Calculated properties

Q: What does mTASK give for zincblende CdS (F-43m, #216) (+1% [110] uniaxial strain)?
A: The hole effective mass (harmonic mean over directions) is 0.446 m_0.
When unstrained CdS (phase not stated) is measured, the hole mass is 0.8 m_e (weighted average).

Q: What does B1WC give for TbCs₃F₆ (Fm3̄m)?
A: The computed bandgap energy is 4.08 eV.

Task: estimate the HSE06+D3 result for Sb$_2$Se$_2$Te (R-3m, #166) (+1% [0001] uniaxial strain).
Answer: average transverse strain -0.120 %

Q: What does PBEsol+DMFT give for TaTiW4 (C2/m)?
A: The maximum long-time d-shell magnetic moment in the paramagnetic phase is 0.084 Bohr magnetons, the largest equal-time local magnetic moment of any d shell is 1.586 Bohr magnetons and the quasi-particle mass in units of the bare band mass is 1.029.

Task: estimate the optB88-vdW result for the niobium vanadium carbide NbV$_2$C$_2$ (R-3m, #166).
Answer: computed bandgap energy 0.00 eV

Task: estimate the HSE06 result for MoC (P63/mmc).
Answer: DOS within ~0.4 eV of E$_F$ 0.277 states/eV per atom, VRH shear modulus G 225.5 GPa, VRH Young's modulus 565.1 GPa, Poisson's ratio (Hill) 0.253, polycrystalline longitudinal elastic wave velocity v$_l$ 8.820 km s⁻¹ and polycrystalline transverse sound velocity 5.072 km s⁻¹
In experiments on MoC (phase not stated), the Poisson's ratio is 0.2038 (298 K, sample density 7.60 g/cm3, not fully dense).

Q: What does r2SCAN give for Ga5NP4 (Imm2)?
A: The V/N is 18.2 Å^3/atom.

Task: estimate the WC result for the rubidium lanthanum oxide RbLaO$_2$ (R-3m, #166).
Answer: CBM effective mass 0.69 m_0

Q: What does PBEsol+DMFT give for the gold copper gallium sulfide AuCu$_2$GaS$_4$ (C2, #5)?
A: The maximum long-time d-shell magnetic moment in the paramagnetic phase is 0.021 Bohr magnetons, the largest equal-time local magnetic moment of any d shell is 0.428 Bohr magnetons and the quasi-particle mass in units of the bare band mass is 1.007.

Task: estimate the r2SCAN result for ordered Hf$_{0.5}$Ti$_{0.5}$Zr$_2$Si$_2$ (P4/m, #83).
Answer: heat of formation -0.90 eV per atom

Task: estimate the HSE06 result for CaSiSeO$_6$ (P312, #149) (remark: doubtful).
Answer: hole effective mass (harmonic mean over directions) 5.214 m_0

Task: estimate the PET-OMat-S (machine-learned potential) result for V2MnPd9 (P4/mmm).
Answer: bulk elastic modulus 161 GPa

Task: estimate the r²SCAN+D3(BJ) result for the silver sulfide Ag$_2$S$_3$ (R-3m, #166) (at 2.5 gigapascals).
Answer: V/N 17.1 Å^3/atom

Task: estimate the MACE-MPA-0 (machine-learned potential) result for Cd$_3$Zn$_4$S$_5$Se$_2$ (R3m, #160).
Answer: lowest q = 0 optical phonon frequency ν$_{opt}$ (minus sign if imaginary) 19.83 cm-1

Q: What does HSE06+D3 give for Ga2TeSe (P-3m1) (at 8 GPa)?
A: The lattice parameter a is 3.756 Å, the lattice constant c is 30.51 Å, the D$_{calc}$ is 6.166 g/cm³, the ⟨d$_{NN}$⟩ is 2.434 Å, the shortest Se–neighbor distance in the first coordination shell is 2.432 Å and the d$_{max}$ from Se to its first coordination shell is 2.434 Å.

Q: What does PET-OMat-S (machine-learned potential) give for intermetallic AgCu$_8$ (P-31m, #162)?
A: The heat of formation is 0.05 eV per atom.

Q: What does N12 give for intermetallic Fe$_3$Co (Immm, #71)?
A: The total magnetic moment per atom is 2.31 Bohr magnetons per atom.
When Fe3Co (phase not stated) is measured, the saturation moment per atom is 2.5 μB (approximate peak value of Fe-Co alloys near this composition).

Q: What does EAM (force field) give for NiCuAl4 (P3m1) (remark: doubtful: it relaxed to a cell whose proportions differ from the given one's by over 8%; without LO-TO splitting)?
A: The maximum zone-center phonon frequency (no LO-TO splitting) is 296 cm-1.

Task: estimate the r2SCAN result for the cadmium mercury telluride Cd$_6$HgTe$_7$ (R3m, #160).
Answer: V/N 35.4 Å^3/atom

Q: What does vdW-DF2 give for ordered PbHg$_{0.5}$Zn$_{0.5}$Se$_2$ (Pmmm, #47)?
A: The V/N is 29.5 Å^3/atom.

Q: What does HSE06 give for KCoO2 (P63/mmc) (remark: doubtful: it includes the strain energy of another functional's geometry)?
A: The heat of formation is -1.37 eV per atom.

Q: What does HSE06 give for KMgAsO4 (I-4) (remark: without LO-TO splitting)?
A: The maximum zone-center phonon frequency (no LO-TO splitting) is 914 cm-1.

Q: What does MACE-MPA-0 (machine-learned potential) give for the lead cadmium telluride Pb$_3$Cd$_2$Te$_5$ (R-3m, #166)?
A: The C$_{44}$ is 18.33 GPa, the Poisson's ratio (Hill) is 0.332, the polycrystalline longitudinal elastic wave velocity v$_l$ is 2.867 km s⁻¹, the polycrystalline transverse sound velocity is 1.438 km s⁻¹ and the Debye temperature (elastic) is 150.4 K.

Q: What does HSE06 give for intermetallic MoRu$_2$Zn (Fm-3m, #225)?
A: The heat of formation is -0.18 eV per atom.

Task: estimate the PET-OMat-S (machine-learned potential) result for intermetallic ScNbMnFe (F-43m, #216).
Answer: VRH shear modulus G 60.82 GPa, VRH Young's modulus 161.3 GPa, C$_{11}$ 280.6 GPa, C$_{12}$ 91.49 GPa, C$_{44}$ 44.91 GPa and Poisson's ratio (Hill) 0.326

Task: estimate the rev-vdW-DF2 result for orthorhombic SiP (Cmc21).
Answer: V/N 20.5 Å^3/atom
Measurements on it find a volume of 20.64 Å³/atom (293 K, diffraction).

Task: estimate the MACE-MPA-0+D3(BJ) (machine-learned potential) result for CClF3 (Cmc21) (at 3 GPa).
Answer: V/N 13.8 Å^3/atom

Q: What does PET-OMat-S (machine-learned potential) give for In$_6$GaAs$_6$Sb (R3m, #160) ((0001) biaxial strain, ε = +2.4%)?
A: The energy relative to the unstrained structure is 10.03 meV/atom and the mean in-plane stress σ$_∥$ (positive = tensile) is 2.156 GPa.

Task: estimate the AM05 result for the barium cobalt oxide BaCo$_3$O$_4$ (Cmmm, #65).
Answer: DOS within ~0.2 eV of E$_F$ 0.975 states/eV per atom, spin polarisation near the Fermi level -79.88 % and maximum spin magnetic moment on a single atom 1.490 Bohr magnetons

Task: estimate the HSE06 result for the sodium indium chloride Na$_3$InCl$_6$ (R3, #146) (at 1 gigapascals).
Answer: computed E$_g$^dir 5.226 eV

Task: estimate the SevenNet-l3i5 (machine-learned potential) result for intermetallic Ni$_2$Au$_2$In$_5$Bi (P3m1, #156) (remark: doubtful: it relaxed to a cell whose proportions differ from the given one's by over 8%).
Answer: lowest q = 0 optical phonon frequency ν$_{opt}$ (minus sign if imaginary) 21.94 cm-1

Task: estimate the r2SCAN result for brookite TiO$_2$.
Answer: lattice parameter a 5.152 Å, b lattice parameter 9.193 Å, lattice constant c 5.458 Å, D$_{calc}$ 4.104 g/cm³, ⟨d$_{NN}$⟩ 1.889 Å and shortest O–neighbor distance in the first coordination shell 1.872 Å
Experiment gives it a = 5.145, b = 9.184, c = 5.447 Å (diffraction, on the paper's own axes) and a density of 4.17 g/cm³ (brookite, theoretical density).